| Compound | Space group | Case | expt. | Method | Remark | Result |
|---|---|---|---|---|---|---|
| ReS3TeV | P3m1 | - | - | SCAN+rVV10 | - | magnetic moment per atom 0.19 μB/atom |
| ordered CdSn0.5Si0.5As2 | I-42m | with the lattice vectors of Cd2SnGeAs4 | - | r2SCAN meta-GGA | - | average nearest-neighbor distance 2.500 angstrom; mean distance between the silicon site and the 4 closest atoms 2.402 angstrom |
| Au2InTa2 | I4/mmm | with the lattice vectors of Ta2Rh2In | - | DFT (PBEsol) | - | theoretical band gap 0.00 eV |
| NbO4Y | P2/c | - | - | HSE06 hybrid DFT | - | minimum first-shell distance around O 1.845 angstrom; d_max from O to its first coordination shell 1.960 angstrom |
| CdCsNaS4Sn | I-4 | - | - | MS0 | - | volume per atom 29.2 Å^3/atom |
| inverse perovskite OSnSr3 | - | - | - | r²SCAN+D3(BJ) | - | volume per atom 27.0 Å^3/atom |
| Na2PdS2 | Immm | - | - | CAM-B3LYP | - | theoretical lowest direct bandgap 5.220 eV |
| CaHOF | R3m | +1.6% biaxial strain in the (0001) plane, other dimensions held | - | HSE06 hybrid DFT | without LO-TO splitting | top zone-centre optical mode 3733 cm^-1 |
| AlRu7 | Fmm2 | - | - | HSE06 hybrid DFT | doubtful: it includes the strain energy of another functional's geometry | formation energy per atom -0.09 eV atom⁻¹ |
| Bi2CoO6 | P-31m | +1.6% uniaxial deformation along [0001] | - | LDA+U | - | density of states N(E) averaged over approximately EF ± 0.2 eV 0.186 states/eV per atom; degree of spin polarisation around EF -93.94 %; maximum atom-resolved spin moment 2.668 Bohr magnetons |
| BiCsTe2 | R3m | - | - | r2SCAN meta-GGA | doubtful | hole effective mass (harmonic mean over directions) 1.864 m_0 |
| ZnCd2Al2Se6 | P1 | - | - | r2SCAN meta-GGA | - | volume per atom 26.5 Å^3/atom |
| ordered KAlSe1.5S0.5 | P1 | - | - | DFT (PBEsol) | doubtful: two programs disagree under PBEsol | hole effective mass (harmonic mean over directions) 2.128 m_0 |
| Hg3K6O | C2/m | 2 GPa | - | WC | - | volume per atom 27.5 Å^3/atom |
| AlAsHRb | P3m1 | - | - | DFT (PBEsol) | - | G_VRH 21.89 GPa; modulus of elasticity (Hill average) 54.31 GPa; C11 86.51 GPa; C12 26.01 GPa; C13 17.87 GPa |
| cubic CrN | - | - | - | DFT-LDA | doubtful | highest phonon frequency at q = 0 for the cell used in the calculation 536.3 cm^-1 |
| ZnIn2SnN4 | I-4 | +2.25% shear strain between [100] and [001] | - | r²SCANh | - | theoretical band gap 0.67 eV |
| Sn3CdZn2O6 | P3m1 | - | - | r2SCAN meta-GGA | - | volume per atom 16.5 Å^3/atom |
| MgSbSr | I4/mmm | 8 GPa | - | SOGGA | - | volume per atom 24.8 Å^3/atom |
| MgO | P3m1 | sheared by +3.6% between the [1-100] and [11-20] axes | unstrained MgO (Fm-3m): band gap 7.8 eV | revPBE0 | - | theoretical lowest direct bandgap 6.031 eV |
| AlMn | P4/mmm | 15 GPa | - | DFT (PBEsol) | - | magnetic moment per atom 0.89 μB/atom |
| AgAlAuGaSe4 | I-4 | - | - | HISS+SOC | - | volume per atom 24.3 Å^3/atom |
| VNi2Si2 | I4/mmm | - | - | r2SCAN meta-GGA | - | formation energy per atom -0.42 eV atom⁻¹ |
| ordered In0.75Ga0.25As | P3m1 | - | - | PET-OMat-S (machine-learned potential) | - | volume per atom 28.2 Å^3/atom |